crystal & space group & case & measured & functional & calculated smallest direct band-gap energy E_g,dir [eV] \\
\hline
K2Au2SnS4 & P-1 & at the r2SCAN+rVV10 geometry & - & HISS & 3.36 \\
CsCuZrS3 & Cmcm & - & band gap 1.42 eV (diffuse reflectance) & HSE06+D3 & 1.48 \\
Na2Te & Fm-3m & on the r2SCAN+rVV10 structure & - & evGW0 & 4.24 \\
spinel ZnGa2O4 & Fd-3m & single point on the r2SCAN geometry & - & HSE06 with spin-orbit coupling & 4.60 \\